| formula | space group | system | method | remark | result | measured |
|---|---|---|---|---|---|---|
| Pt4GeV | P-6m2 | - | AM05 | - | density of states within about 0.2 eV of the Fermi level 0.951 states/eV per atom; spin polarisation near the Fermi level 25.65 %; largest spin moment on one atom 0.802 μB | - |
| RuCo2Si | Fm-3m | using the Co2FeSi cell parameters | PBE+D2 | - | density of states within about 0.2 eV of the Fermi level 1.350 states/eV per atom; mean Fermi velocity 2.096 10⁵ m/s; spin polarisation near the Fermi level -56.27 %; largest spin moment on one atom 1.224 μB | - |
| Ni3Fe | Pmmn | - | DFT (PBE) | - | net magnetic moment 1.16 μB per atom | Ni3Fe (Pm-3m): saturation moment per atom 1.183 μB (magnetic induction) |
| WSSe | P-6m2 | 4.5 GPa | PBE+D3(BJ) | - | change in volume -6.285 % | - |
| ideal beta-cristobalite SiO2 | - | +2.4% strain applied along the [111] axis | DFT (PBEsol) | - | energy relative to the unstrained cell 6.174 meV/atom; uniaxial stress, positive in tension 4.913 GPa | - |
| ErNbMo2 | P2/m | - | DFT (PBEsol) | - | density 10.69 g/cm³; mean distance to the nearest neighbour 2.751 Å; lattice constant a 2.811 Å; lattice constant b 4.480 Å; lattice constant c 5.638 Å; β of the conventional cell 98.29 ° | - |
| Si2GeSn | Pmm2 | - | DFT-LDA | - | volume 23.4 Å³ per atom | - |
| Sn2Cu3Ag3 | Pmm2 | - | DFT (PBEsol) | - | density of states within about 0.2 eV of the Fermi level 0.268 states/eV per atom | - |
| LuKS2 | R-3m | biaxially strained by +3% in the (10-10) plane | r2SCAN meta-GGA | - | energy relative to the unstrained cell 13.53 meV/atom; mean in-plane stress, positive in tension 2.792 GPa | - |
| FeKSe2 | C2/c | biaxially strained by -3% in the (001) plane | PET-OMat-S (machine-learned potential) | not the ground state | volume 26.6 Å³ per atom | - |
| Ca2NF | P-3m1 | - | DFT (PBE) | doubtful | hole mass (harmonic mean over directions) 1.299 m_e | - |
| NbV3Li3O8 | C2/m | biaxially strained by -1.5% in the (001) plane | DFT (PBE) | - | net magnetic moment 0.12 μB per atom | - |
| GeTi2SnS6 | P4/mmm | - | DFT (PBEsol) | - | density 3.931 g/cm³; mean distance to the nearest neighbour 2.515 Å; lattice constant a 4.663 Å; lattice constant c 9.313 Å; mean distance from the Ge site to its 12 nearest neighbours 3.267 Å | - |
| CaSrTi2O6 | Pmm2 | - | DFT (PBEsol) | doubtful | hole mass (harmonic mean over directions) 1.335 m_e | - |
| Ti5Te2Se2 | C2/m | - | PET-OMAD-S (machine-learned potential) | - | volume 18.9 Å³ per atom | - |
| cubic perovskite LaAlO3 | - | +1% strain applied along the [110] axis | DFT (PBEsol) | doubtful | hole mass (harmonic mean over directions) 0.935 m_e | - |
| MoTe2 | - | sheet | RPBE | - | lowest optical phonon at the zone centre (negative if imaginary) 107.0 cm⁻¹ | - |
| LaScGa2O6 | I-42m | - | SevenNet-l3i5 (machine-learned potential) | without LO-TO splitting | highest zone-center phonon frequency 717 cm⁻¹ | - |
| Zr2CN | C2/m | - | AM05 | - | density of states within about 0.2 eV of the Fermi level 0.255 states/eV per atom | - |
| PdCo4Fe5 | P4/mmm | biaxially strained by -1% in the (001) plane | DFT (PBE) | doubtful: the k-mesh, or the interpolation on it, may be too coarse | density of states within about 0.2 eV of the Fermi level 0.715 states/eV per atom; spin polarisation near the Fermi level -56.59 % | - |
| Cu3Au-type SnPt3 | - | - | DFT (PBEsol) | - | density of states within about 0.2 eV of the Fermi level 0.294 states/eV per atom; mean Fermi velocity 3.123 10⁵ m/s | - |
| AlBiSc2O6 | P-6m2 | 16 GPa | r2SCAN meta-GGA | - | hole mass (harmonic mean over directions) 0.937 m_e | - |
| TiRuIrAl | P4mm | - | DFT (PBEsol) | - | formation energy -0.87 eV per atom | - |
| marcasite-type RuSb2 | - | +2% (001) biaxial strain, out-of-plane dimension fixed | WC | doubtful: the gap is so narrow that the bands may be crossed or inverted | calculated smallest direct gap 0.468 eV | unstrained RuSb2 (orthorhombic marcasite-type, Pnnm): smallest direct gap 0.79 eV (single crystal, along c, infrared reflectivity) |
| TiSeTe | - | 2D sheet, using the MoSeTe cell parameters | DFT (PBE) | - | density of states within about 0.2 eV of the Fermi level 0.765 states/eV per atom | - |
| WTaCN | P3m1 | - | PET-OMat-S (machine-learned potential) | - | volume 10.8 Å³ per atom | - |
| cubic perovskite TiBaO3 | - | - | DFT (PBEsol) | - | shear modulus (Hill average) 116.5 GPa; Young's modulus (Hill average) 287.1 GPa; energy relative to the Pm structure 3.65 meV/atom; Poisson's ratio (Hill average) 0.233; longitudinal speed of sound in a polycrystal 7.356 km/s | Young's modulus 120 GPa (cubic, ceramic, above Tc); TiBaO3 (P4mm): shear modulus 38 GPa (ceramic, 298 K, about 99% dense, ultrasonic), Poisson's ratio 0.3 (ceramic, approximate value), longitudinal speed of sound 5.5 km/s (sample density 5.6 g/cm3) |
| Al2Sc2C2Si | R3m | - | SevenNet-0 (machine-learned potential) | - | volume 16.1 Å³ per atom | - |
| Ga4Sb3As | P-43m | +1% uniaxial strain along [001] | DFT-LDA | - | volume 26.5 Å³ per atom | - |
| Sn2ZnCuO6 | R3 | - | rVV10 | - | density of states within about 0.2 eV of the Fermi level 0.408 states/eV per atom; spin polarisation near the Fermi level -99.98 %; largest spin moment on one atom 0.631 μB | - |
| Y2O3 | P6/mmm | initial structure: P321 | r2SCAN meta-GGA | - | calculated band gap 2.33 eV | Y2O3 (Ia-3): band gap 5.6 eV (approximate) |
| NaCl-type CeO | - | - | PBE+SOC | doubtful | density of states within about 0.2 eV of the Fermi level 1.600 states/eV per atom | - |